Simulation summary

Compound; Space group; expt.; Functional; Cell volume per atom [Å³ per atom]
wurtzite AlN; P63mc; volume = 10.43 Å³/atom (diffraction); MACE-MPA-0+D3(BJ) (machine-learned potential); 10.4